Calculated properties

| crystal | space group | case | theory | volume per atom [A^3/atom] | experiment |
|---|---|---|---|---|---|
| Nb | Im-3m | - | DFT-PBE | 18 | volume 18.56 Å³/atom (diffraction) |
| wurtzite aluminium antimonide | #186 | ε_biax = +1.5% in the (0001) plane | MS2 | 30 | unstrained AlSb (F-43m): volume 28.86 Å³/atom (diffraction) |
| In2ScLaO6 | P-6m2 | - | MACE-MPA-0 (machine-learned potential) | 15 | - |
| HfTi₃Se₅O₃ | #25 | at 9 GPa | MACE-MPA-0 (machine-learned potential) | 18 | - |